DFT results

formula  symmetry  system  method  remark  calculated VBM–CBM gap [eV]  measured
trigonal K2ZnSnBi2  P3m1, #156  -  HISS  -  0.00  -
rhombohedral tin disulfide  R-3m, #166  +4.5% uniaxial deformation along [1-100]  LDA (VWN)  -  0.87  unstrained SnS2 (phase not stated): band gap 2.18 eV (bulk)
cubic Tl3TaS4  I-43m, #217  -  HSE06  -  3.29  band gap 2.6 eV
CdGa2Te4  P-42m  -  WC  -  0.56  -
Mn3CuN  P-4m2  -  AM05  -  0.00  -
chalcopyrite magnesium silicon arsenide  -  -  PBEsol  -  1.06  band gap 1.83 eV
orthorhombic K2TaNbO6  Imm2, #44  +2% (010) biaxial strain  N12  -  2.39  unstrained KTa0.5Nb0.5O3 (alloy): band gap 3.6 eV
WMnCoGa  I4/mmm  -  PBEsol  -  0.00  -
monoclinic Cs3La3S3Te2Se  Cm, #8  -  r²SCAN+SOC  -  2.02  -
monoclinic Al5P2AsBi2  C2, #5  -  LDA  -  1.05  -
cubic Sc6Al2CO  Fm-3m, #225  -  r2SCAN  -  0.00  -
AlCl3  R-3  at 6 GPa  DD-RSH-CAM  -  8.28  -
hexagonal TaMoInC  P-6m2, #187  -  HSE06  -  0.00  -
Mo2RhAl  Pmmm  -  HISS  -  0.00  -
Ag2GaBTe2Se2  C2  -  HSE12s  -  1.83  -
CsAcSe2  R-3m  -  HISS  -  3.50  -
tetragonal La5Ag  P4/mmm, #123  -  vdW-DF-cx  -  0.00  -
10H-silicon carbide  P3m1, #156  -  DD-r²SCANH  -  3.26  SiC (6H, P63mc): band gap 3.0 eV (indirect)
Nb2B3  Imm2  on the lattice of W2B3  HSE06  -  0.00  -
V6Pd2CuAu  Amm2  -3% uniaxial strain along [001]  rev-vdW-DF2  -  0.00  -
orthorhombic PbSn  Pmma, #51  -  sX-LDA  -  0.00  -
orthorhombic LuMg5Pd3Zn3  Imm2, #44  -  HSE06  -  0.00  -
monoclinic Mg2AgInSe4  Cm, #8  -  WC  doubtful: the gap is so narrow that the bands may be crossed or inverted  0.12  -
tetragonal Co4NiPtGa6  I4/mmm, #139  -  LDA  -  0.00  -